AgCu₂Sn [P-6m2, No. 187] by GGA-PBEsol -> lattice constant a 4.085 Å, lattice constant c 4.800 Å, density 8.469 g/cm³, mean distance to the nearest neighbour 2.517 Å
MgHgSe₂ [P-4m2, No. 115] by GGA-PBEsol -> calculated band gap 0.6 eV
NaN₃ [R-3m, No. 166], at 6 GPa by GW (G₀W₀@PBE) -> calculated smallest direct gap 7.989 eV
TaRuNiAl [P4mm, No. 99] by SevenNet-0 (machine-learned potential) (remark: doubtful: it relaxed to a cell whose proportions differ from the given one's by over 8%) -> lowest optical phonon at the zone centre (negative if imaginary) 94.77 cm⁻¹
3R-CuGaO₂, at 20 GPa by GGA-PBEsol -> change in volume -9.738 %
rutile GeO₂ [P4₂/mnm, No. 136], +1% biaxial strain in the (001) plane by GGA-PBEsol -> elastic constant C33 538.2 GPa, elastic constant C44 134.1 GPa, energy relative to the unstrained cell 1.929 meV/atom, mean in-plane stress, positive in tension 3.331 GPa, Poisson's ratio (Hill average) 0.247, longitudinal speed of sound in a polycrystal 7.906 km/s; vs measured: unstrained GeO2 (P42/mnm): C33 = 599.4 GPa (single crystal, ultrasonics), C44 = 161.5 GPa (single crystal, ultrasonics); unstrained GeO2 (rutile, P42/mnm): longitudinal speed of sound = 8.56 km/s (293 K, Hill average of single-crystal elastic constants, ultrasonic pulse); unstrained GeO2 (tetragonal, P42/mnm): Poisson's ratio = 0.26
TlMgBi [P4/nmm, No. 129] by GGA-PBEsol -> bulk modulus 32 GPa
LaAl₂Ge₂ [P-3m1, No. 164], -1% uniaxial strain along [0001] by MACE-MPA-0 (machine-learned potential) -> volume 23 Å³ per atom; vs measured: unstrained LaAl2Ge2 (P-3m1): volume = 22.43 Å³/atom (diffraction)
AuGa2 [Fm-3m], +3% uniaxial strain along [001], other dimensions held by CHGNet 0.3.0 (machine-learned potential) -> energy relative to the unstrained cell 3.317 meV/atom, uniaxial stress, positive in tension 1.635 GPa
antifluorite Na2S [Fm-3m] by GGA-PBEsol (remark: without LO-TO splitting) -> highest zone-center phonon 205 cm⁻¹
Ta₂CSi [Pmm2, No. 25] by MACE-MPA-0 (machine-learned potential) -> shear modulus (Hill average) 51.96 GPa, Young's modulus (Hill average) 142.5 GPa, Poisson's ratio (Hill average) 0.371, longitudinal speed of sound in a polycrystal 4.692 km/s, transverse speed of sound in a polycrystal 2.124 km/s, elastic Debye temperature 292.5 K
sylvite (KCl) by GGA-PBEsol -> shear modulus (Hill average) 10.17 GPa, Young's modulus (Hill average) 25.92 GPa, elastic constant C11 45.15 GPa, elastic constant C12 6.15 GPa, elastic constant C44 6.37 GPa, Poisson's ratio (Hill average) 0.274; vs measured: shear modulus = 10 GPa, Young's modulus = 24 GPa (single crystal, 298 K, forged), C11 = 40.78 GPa (NaCl structure, single crystal, 298 K, adiabatic, ultrasonic), C12 = 6.9 GPa (295 K), C44 = 6.25 GPa (single crystal, 293 K, ultrasonic), Poisson's ratio = 0.274 (300 K, isotropic average from elastic constants)
TiSiC₂ [P-4m2, No. 115] by GGA-PBEsol -> density 3.568 g/cm³, mean distance to the nearest neighbour 1.937 Å, lattice constant a 3.178 Å, lattice constant c 4.607 Å, mean distance from the Ti site to its 4 nearest neighbours 2.018 Å
NiRuCu₂ [I4/mmm, No. 139] by MACE-MPA-0 (machine-learned potential) (remark: without LO-TO splitting) -> highest zone-center phonon 247 cm⁻¹
NbP [I4₁md, No. 109] by GGA-PBEsol (remark: without LO-TO splitting) -> highest zone-center phonon 391 cm⁻¹; vs measured: highest zone-centre phonon = 389.2 cm⁻¹ (non-centrosymmetric body-centred tetragonal (NbAs type), single crystal, 300 K, polarized micro-Raman)
Ga2InAs2Sb [I-4m2] by r²SCAN -> density 5.455 g/cm³, mean distance to the nearest neighbour 2.547 Å, lattice constant a 4.220 Å, lattice constant c 17.98 Å, mean distance from the In site to its 4 nearest neighbours 2.634 Å